Simulation summary

Task: estimate the HSE12 result for Mg2ZrLi (space group P4/mmm) (on the lattice of Mg2ZrCu).
Answer: density of states within about 0.2 eV of the Fermi energy 0.580 states/eV per atom and Fermi velocity averaged over the Fermi surface 5.497 10⁵ m/s

Q: What does DFT-HSE06 give for NiSi (space group Pmmn)?
A: The mean atomic volume is 11 Å³ per atom.
When NiSi (Pnma) is measured, the volume is 12.10 Å³/atom (diffraction).

Q: What does revTPSS give for HfWGaC (space group P-3m1)?
A: The density of states within about 0.2 eV of the Fermi energy is 0.353 states/eV per atom.

Q: What does SevenNet-0 (machine-learned potential) give for CoFeO3 (space group R3c)?
A: The lowest zone-centre optic mode frequency (negative when imaginary) is 122.1 cm-1.